Computed values

[HSE06] Mg2AgAlSe4 in I-42m: cell volume per atom = 25.5 Å³ per atom
[PBEsol] ZrCr2Mn in F-43m: cell volume per atom = 13.1 Å³ per atom
[HISS] ordered Ge0.5Sn0.5 in Pmna: cell volume per atom = 28.0 Å³ per atom
[PBEsol] BaSrAuBi in F-43m: cell volume per atom = 32.4 Å³ per atom
[PET-MAD-S 1.6 (machine-learned potential)] Mo2CSi in Imm2: cell volume per atom = 12.0 Å³ per atom
[optB88-vdW] Ba2Bi2O2S3 in C2/m: cell volume per atom = 25.7 Å³ per atom
[r²SCAN] Cu2ZrAs2 in P-3m1: cell volume per atom = 17.1 Å³ per atom
[PBEsol] HfSeH2 in Pmn21: cell volume per atom = 11.6 Å³ per atom
[PBEsol] CuAgB2Se4 in P-1: cell volume per atom = 18.9 Å³ per atom
[HSE06+D3(BJ)] HfZrSnSe6 in P312: cell volume per atom = 24.3 Å³ per atom
[CHGNet 0.3.0 (machine-learned potential)] VFe3 in Pm-3m: cell volume per atom = 11.1 Å³ per atom
[GAM] AgAl in P4/nmm (remark: doubtful: it relaxed to a cell whose proportions differ from the given one's by over 8%): cell volume per atom = 16.9 Å³ per atom [expt.: AgAl (R-3m): volume = 17.18 Å³/atom (diffraction)]
[r²SCAN-L] CaAu5 in F-43m: cell volume per atom = 20.3 Å³ per atom
[MACE-MPA-0 (machine-learned potential)] Cu2NiSiO4 in P2/m, +1.6% axial strain in the [001] direction: cell volume per atom = 10.6 Å³ per atom
[PBEsol] TaVIr6Al4 in I4/mmm, -1.2% uniaxial strain along [001]: cell volume per atom = 13.7 Å³ per atom
[r²SCAN] Zr3NbN2 in Amm2: cell volume per atom = 15.4 Å³ per atom
[MACE-MPA-0 (machine-learned potential)] chalcopyrite CdGeP2 in I-42d, -1% isotropic strain within the (110) plane: cell volume per atom = 23.0 Å³ per atom [expt.: unstrained CdGeP2 (I-42d): volume = 22.15 Å³/atom (diffraction)]
[HSE06] YZrIr2Al in I-4m2, -2.4% axial strain in the [001] direction: cell volume per atom = 19.7 Å³ per atom
[SevenNet-l3i5 (machine-learned potential)] BaCrNiAs2 in I-4m2, under an applied pressure of 8 GPa (remark: doubtful: it relaxed to a cell whose proportions differ from the given one's by over 8%): cell volume per atom = 18.8 Å³ per atom
[PBEsol] wurtzite GaN in P63mc, -2.4% axial strain in the [1-100] direction: cell volume per atom = 11.2 Å³ per atom [expt.: unstrained GaN (P63mc): volume = 11.52 Å³/atom (diffraction)]
[r²SCAN] Ba2SeTe in R-3m: cell volume per atom = 40.2 Å³ per atom
[r²SCAN50] ordered Cd0.2Hg0.8S0.4Se0.6 in R3m: cell volume per atom = 27.0 Å³ per atom
[LDA] Sr2ScAlO6 in Fm-3m: cell volume per atom = 11.7 Å³ per atom
[PET-MAD-S 1.6+D3(BJ) (machine-learned potential)] RbCaH2F in P4/mmm, +1.6% axial strain in the [100] direction: cell volume per atom = 18.0 Å³ per atom
[SevenNet-l3i5 (machine-learned potential)] ordered TiPtGe0.5Si0.5 in R3m: cell volume per atom = 17.5 Å³ per atom
[SevenNet-l3i5 (machine-learned potential)] AlNbO4 in Pnc2: cell volume per atom = 10.5 Å³ per atom
[r²SCAN] NbTi2C2N in Amm2: cell volume per atom = 10.7 Å³ per atom
[MACE-MPA-0 (machine-learned potential)] PbNb2O6 in C2/m, -1.5% biaxial strain in the (001) plane: cell volume per atom = 15.3 Å³ per atom [expt.: unstrained PbNb2O6 (R3m): volume = 13.62 Å³/atom (diffraction)]
[r²SCAN] Be4S3O in P-43m: cell volume per atom = 12.2 Å³ per atom
[PBEsol] Ga5AlSb6 in Pmm2: cell volume per atom = 28.6 Å³ per atom
[MS0] InAu2Sb in R-3m: cell volume per atom = 22.2 Å³ per atom
[r²SCAN] Ca4PTe2Cl in I4/mmm: cell volume per atom = 29.5 Å³ per atom